Simulation summary

## Ta2SrS4 (Imm2)
DFT (r2SCAN) results
average volume per atom: 20.9 A^3/atom

## Ir3YCaLi (R3m)
DFT (r2SCAN) results
average volume per atom: 17.6 A^3/atom

## AgNaI2 (Pmn21)
DFT (r2SCAN) results
average volume per atom: 39.5 A^3/atom

## Ru2RaP2 (I4/mmm)
DFT (r2SCAN) results
average volume per atom: 20.7 A^3/atom

## Bi2In3 (P-3m1)
r2SCAN+rVV10 results
average volume per atom: 32.0 A^3/atom

## Au3Na7O2 (I4/mmm)
r2SCAN+rVV10 results
average volume per atom: 19.9 A^3/atom

## OsVLu (Imma)
DFT (r2SCAN) results
average volume per atom: 17.2 A^3/atom

## Al2InN3 (P63mc)
r2SCAN+rVV10 results
average volume per atom: 12.0 A^3/atom

## PbCaCs2H6 (P4/mmm)
DFT (r2SCAN) results
average volume per atom: 20.0 A^3/atom

## Ti2CBr2 (P-3m1)
r2SCAN+rVV10 results
average volume per atom: 17.1 A^3/atom

## GaTbLi2 (Fm-3m)
DFT (r2SCAN) results
average volume per atom: 17.9 A^3/atom

## smirnite (Bi2O5Te)
DFT (r2SCAN) results
average volume per atom: 16.8 A^3/atom
experimental value: volume 16.48 Å³/atom (diffraction)

## ZnNa2Br4 (Pmn21)
r2SCAN+rVV10 results
average volume per atom: 28.7 A^3/atom
experimental value: ZnNa2Br4 (Pnma): volume 29.81 Å³/atom (diffraction)

## Ni3Pd3Si2P (P-62m)
DFT (LDA) results
average volume per atom: 11.9 A^3/atom

## TaW2S6 (Cm)
optB88-vdW results
average volume per atom: 18.7 A^3/atom

## LuNd3N4 (P4/mmm)
DFT (r2SCAN) results
average volume per atom: 16.3 A^3/atom

## NaIn2Sn (P4/mmm)
DFT (PBE) results
average volume per atom: 26.5 A^3/atom

## Mg7CdTa4O18 (P3)
r2SCAN+rVV10 results
average volume per atom: 10.9 A^3/atom

## MgNiF4 (Cmmm)
DFT (r2SCAN) results
average volume per atom: 11.0 A^3/atom

## WRb2O2F4 (Cm)
DFT (r2SCAN) results
average volume per atom: 16.7 A^3/atom

## Lu6B4O22C4 (P21/c)
DFT (r2SCAN) results
average volume per atom: 12.3 A^3/atom

## Li2NaCl3 (Cmc21)
DFT (r2SCAN) results
average volume per atom: 22.8 A^3/atom

## NaOH·2H2O (Cm)
r2SCAN+rVV10 results
average volume per atom: 7.8 A^3/atom

## cubic CsPbF3 (Pm-3m)
rev-vdW-DF2 results
average volume per atom: 22.9 A^3/atom
experimental value: volume 22.12 Å³/atom (diffraction)